DFT results

(11-20) rhombohedral Ti<sub>2</sub>Pt<sub>2</sub>GeSi surface (R3m, #160), 10.4-Å-thick slab / optB86b-vdW / ionization potential (IP) 4.44 eV
hexagonal Cs<sub>3</sub>HBr<sub>2</sub> (P-6m2, #187) / GGA-PBE / ΔE<sub>f</sub> -1.26 eV atom⁻¹
monoclinic BiSb<sub>3</sub>S<sub>3</sub>Te<sub>3</sub> (Cm, #8), free-standing 2D crystal, 1 ML / PBE+D3(BJ) (remark: doubtful) / m<sub>h</sub>* (harmonic average over directions) 0.492 m_0
tetragonal CeAuSb<sub>2</sub> (P4/nmm, #129) / PET-OMat-S (machine-learned potential) / atomic volume 25.1 Å³ per atom
trigonal SnZrS<sub>4</sub> (P3m1, #156), As<sub>S</sub> defect (site 7 of 8), 12.5% As-doped / LDA / computed E<sub>LUMO</sub> − E<sub>HOMO</sub> 0.000 eV
Ge<sub>4</sub>H, free-standing 2D crystal, F substituted for the outermost H atoms / GGA-PBEsol / ionization potential (IP) 7.02 eV
(110) B2 MnRh surface, 12.7-Å-thick slab / GGA-PBEsol / density of states within about 0.2 eV of the Fermi energy 0.973 states/eV per atom / near-E<sub>F</sub> spin polarization 47.25 % / maximum atom-resolved spin moment 3.727 μ_B
orthorhombic PAsO<sub>4</sub> (Pnma, #62), free-standing 2D crystal, layer count 2 / HSE06@PBE / computed electronic band gap 6.13 eV
(110) B2 SiCo surface, 9.8-Å-thick slab / GGA-PBE / density of states within about 0.2 eV of the Fermi energy 0.582 states/eV per atom / near-E<sub>F</sub> spin polarization -4.03 % / maximum atom-resolved spin moment 0.638 μ_B
tetragonal yttrium orthotantalate (I-4m2, #119) / GGA-PBEsol / computed electronic band gap 2.51 eV [measured: YTaO4 (P2/c): optical gap 5.1 eV (at an unstated temperature, from absorption and luminescence, on a powder)]
beta-Mn2V2O7 (C2/m) / PBEsol0 (remark: not the ground state) / computed electronic band gap 2.07 eV [measured: band gap 1.75 eV (beta, monoclinic thortveitite-like, powder, UV-vis diffuse reflectance)]
(100) monoclinic ordered RuGe<sub>0.5</sub>Si<sub>0.5</sub> surface (P2<sub>1</sub>, #4), 4.8-Å-thick slab / GGA-PBE / electron work function 4.39 eV
SnPtS<sub>4</sub>, free-standing 2D crystal / HSE03 / E<sub>vac</sub> − E<sub>CBM</sub> 4.64 eV
Ge5Si3 (P3m1), neutral Ge vacancy (site 3 of 5), 32-atom cell, Si-rich / rev-vdW-DF2 (remark: doubtful: it includes the strain energy of another functional's geometry) / E<sub>f</sub> 2.15 eV
HfTaN2 (P-6m2) / GGA-PBE / density of states within about 0.2 eV of the Fermi energy 0.316 states/eV per atom / Fermi velocity averaged over the Fermi surface 5.035 10⁵ m/s
tetragonal ordered FeS<sub>0.5</sub>Se<sub>0.5</sub> (P4mm, #99), free-standing 2D crystal, layer count 2 / PBE+D3(BJ) (remark: doubtful) / density of states within about 0.2 eV of the Fermi energy 0.613 states/eV per atom
CsO (Immm), (010) surface, 9.5 Å film / HSE06@PBE / ionization potential (IP) 3.60 eV
(11-20) trigonal Co<sub>2</sub>NiSi<sub>6</sub> surface (P-3m1, #164), 5.6-Å-thick slab / GGA-PBEsol / surface energy σ 1.90 J/m2
cubic ordered ZnTe<sub>0.25</sub>Se<sub>0.75</sub> (P-43m, #215) / GGA-PBE / m<sub>h</sub>* (harmonic average over directions) 0.196 m_0 / modulus of rigidity (Hill average) 25.40 GPa / Young's modulus (Voigt–Reuss–Hill average) 65.54 GPa / stiffness matrix element C11 73.61 GPa / stiffness matrix element C12 41.38 GPa / stiffness matrix element C44 34.45 GPa
beta-gallium monosulfide, Ga<sub>S</sub><sup>×</sup> defect, 32-site supercell, μ_S at the S-rich limit / LDA (remark: doubtful: it includes the strain energy of another functional's geometry) / E<sub>f</sub> 5.35 eV
trigonal TaWMo<sub>2</sub>N<sub>4</sub> (P3m1, #156), Mo<sub>W</sub><sup>×</sup> defect, 32-site supercell / GGA-PBEsol / average outward displacement of the defect's nearest neighbors 0.008 angstrom / largest host-atom relaxation distance 0.015 angstrom
(001) orthorhombic Cu<sub>2</sub>GaAlO<sub>4</sub> surface (Pnnm, #58), 4.4-Å-thick slab / GGA-PBE / ionization potential (IP) 4.62 eV
SnSi5Ge6 (Pm), B substituting for Si (site 4 of 5), 1 in 10 / r²SCAN / computed largest spacing between adjacent energy levels near the Fermi level 0.260 eV / computed E<sub>LUMO</sub> − E<sub>HOMO</sub> 0.000 eV
MgSnSTe (R3m), (11-20) surface, 6.1 Å film / r²SCAN / ionization potential (IP) 5.00 eV